First-principles data

crystal; symmetry; system; functional; remark; result; experiment
AuEuGeZn2; I4mm, No. 107; -; DFT-PBEsol; -; "spin polarization ratio near the Fermi energy 76.99 %; maximum site-projected spin moment 6.722 μ_B"; -
Mo2N2RuSi; P4mm, No. 99; -; PET-OMat-S (machine-learned potential); -; bulk modulus B0 258 GPa; -
AlCo3Ni3Ru; R3m, No. 160; -; SevenNet-0 (machine-learned potential); -; softest optical mode frequency at q = 0 (negative if unstable) 94.85 cm^-1; -
C8H8BrNO2; P2_1, No. 4; -; r2SCAN+D3(BJ); -; enthalpy of formation -0.29 eV atom⁻¹; -
monoclinic zirconia; P2_1/c, No. 14; -3% strain applied along the [001] axis; MACE-MPA-0+D3(BJ) (machine-learned potential); -; V/N 11.8 Å^3/atom; unstrained ZrO2 (P21/c): volume = 11.88 Å³/atom (diffraction)
Br2Cl2MgTl2; I4/mmm, No. 139; -; DFT (LDA); -; direction-averaged hole mass mh (harmonic mean) 0.678 m_e; -
Rh4NiSi2; R-3m; -; AM05; -; computed Eg 0.00 eV; -
Bi2O10Se3; C2/c, No. 15; -; SCAN; -; computed direct gap Eg,dir 3.882 eV; -
CrPSe4; C2/m, No. 12; -; rev-vdW-DF2; -; V/N 21.1 Å^3/atom; -
Cs2LiRhF6; P-3m1; +2% uniaxial strain along [11-20], other dimensions held; EV93; -; computed direct gap Eg,dir 2.510 eV; -
BiNiPt6; P4/mmm, No. 123; -; DFT-PBEsol; -; "elastic stiffness coefficient c13 184.3 GPa; elastic stiffness coefficient c33 265.7 GPa; elastic stiffness coefficient c44 50.89 GPa; maximum site-projected spin moment 0.789 μ_B; Poisson's ratio (Voigt–Reuss–Hill average) 0.394; vL (polycrystal) 3.873 km s⁻¹"; -
ZnHF; Pmn21; -; TASK; -; CBM effective mass 0.35 m_e; -
Mn3S2Sn2; R-3m, No. 166; -; DFT-PBEsol; -; enthalpy of formation -0.42 eV atom⁻¹; -
FeNi5; Cmmm, No. 65; in the FePd5 lattice; r2SCAN+rVV10; -; computed Eg 0.00 eV; -
CdCl4Na2; C2/m, No. 12; -; DFT-HSE06; doubtful: it includes the strain energy of another functional's geometry; enthalpy of formation -1.56 eV atom⁻¹; -
AuCd2; Immm; -; DFT-r2SCAN; -; computed Eg 0.00 eV; -